First-principles data

LaScHf2O7 (space group C2) | GGA-PBEsol | mean atomic volume: 15.5 Å³ per atom
ZrSe2 (space group I41/amd) | SCAN (remark: doubtful: it includes the strain energy of another functional's geometry) | ΔH_f: -1.40 eV per atom
Fe4AsP (space group P4mm), +2.4% biaxial strain in the (001) plane, other dimensions held | GGA-PBEsol | magnetic moment: 0.00 μ_B/atom
YFO (YFeO3) (space group P63/mmc, hexagonal), ferromagnetic (0001) planes stacked antiferromagnetically | TPSS | calculated energy gap: 0.00 eV [observed: YFeO3 (Pnma): band gap = 2.6 eV]
CoCu intermetallic (space group Pm-3m, cubic) | GGA-PBEsol | electronic density of states near the Fermi level (within about 0.2 eV): 0.866 states/eV per atom | ⟨v_F⟩: 3.265 10⁵ m/s | electron spin polarization in an energy window around E_F: -69.22 % | highest spin moment of any atom: 1.407 μ_B | ΔE relative to Cm: 136.4 meV per atom
ordered Sc0.75In0.25N (space group C2/m, monoclinic) | GGA-PBEsol | ρ_calc: 5.524 g/cm3 | average nearest-neighbor distance ⟨d_NN⟩: 2.217 angstrom | lattice parameter along the a axis: 10.55 angstrom | lattice parameter b: 3.201 angstrom | unit-cell edge length c: 5.524 angstrom | cell angle beta (conventional cell): 99.72 degrees
lead cadmium telluride (PbCdTe2) (space group R-3m, rhombohedral) | revPBE | compression modulus: 39 GPa
ordered W0.75Mo0.25Ge0.25Si1.75 (space group Amm2, orthorhombic), under biaxial strain of +1.5% in the (010) plane | GGA-PBE | mean atomic volume: 14.2 Å³ per atom
beta-cristobalite silicon dioxide (space group Fd-3m, cubic), under biaxial strain of -1% in the (111) plane | PET-OMAD-S+D3(BJ) (machine-learned potential) | lowest zone-center optical phonon frequency (negative if imaginary): -129.2 1/cm
yttrium scandium nitride (YSc2N3) (space group Immm, orthorhombic) | r²SCAN (remark: without LO-TO splitting) | maximum zone-center phonon frequency (no LO-TO splitting): 556 1/cm
wurtzite cadmium(II) telluride (space group P63mc, hexagonal) | WC | lowest zone-center optical phonon frequency (negative if imaginary): 25.52 1/cm
cubic barium tin oxide (space group Pm-3m, cubic) | GGA-PBE | calculated minimum direct band gap: 0.848 eV [observed: smallest direct gap = 3.57 eV (cubic perovskite, single crystal, 300 K, STEM-EELS)]
β-manganese(IV) oxide (space group P42/mnm, tetragonal), under biaxial strain of -1.5% in the (001) plane | PET-OMat-S (machine-learned potential) | strain energy: 4.754 meV per atom | average in-plane stress (tensile positive): -5.344 GPa
PVSe4 (space group P-6m2) | PBE+D3(BJ) | mean atomic volume: 19.9 Å³ per atom
tin platinum cobalt oxide (SnPtCo2O4) (space group C2/m, monoclinic), under biaxial strain of +1.6% in the (001) plane | GGA-PBE | electronic density of states near the Fermi level (within about 0.2 eV): 0.239 states/eV per atom
strontium scandium tantalum oxide (Sr2ScTaO6) (space group C2/c, monoclinic), under biaxial strain of +1% in the (001) plane | GGA-PBE | calculated minimum direct band gap: 3.508 eV